DFT results

Ta3Ag2 [I4/mmm] by DFT (PBEsol) => density of electronic states g(E) within roughly 0.2 eV on either side of the Fermi level 0.587 states/eV per atom, polycrystalline shear modulus in the Voigt-Reuss-Hill approximation 73.73 GPa, polycrystalline Young's modulus (Hill) 194.7 GPa, single-crystal elastic constant C11 248.5 GPa, single-crystal elastic constant C12 167.4 GPa, single-crystal elastic constant C13 137.2 GPa
Y$_{3}$AgIn$_{3}$Ge$_{2}$ [No. 157], neutral vacant In site, 27-atom cell by r²SCAN+rVV10 => density of electronic states g(E) within roughly 0.4 eV on either side of the Fermi level 0.459 states/eV per atom
AgNCO [No. 63], Fe-on-Ag substitution, 1 in 8 by DD-RSH-CAM (remark: doubtful) => calculated widest band gap in the vicinity of the Fermi level 1.544 eV [lab value: undoped AgNCO (Cmcm): optical gap = 4.0 eV (optical)]
WCrCo$_{2}$ [No. 123], neutral vacant Cr site, 32-atom cell, from the pure elements by HSE06 hybrid DFT (remark: doubtful: it includes the strain energy of another functional's geometry) => formation energy 1.68 eV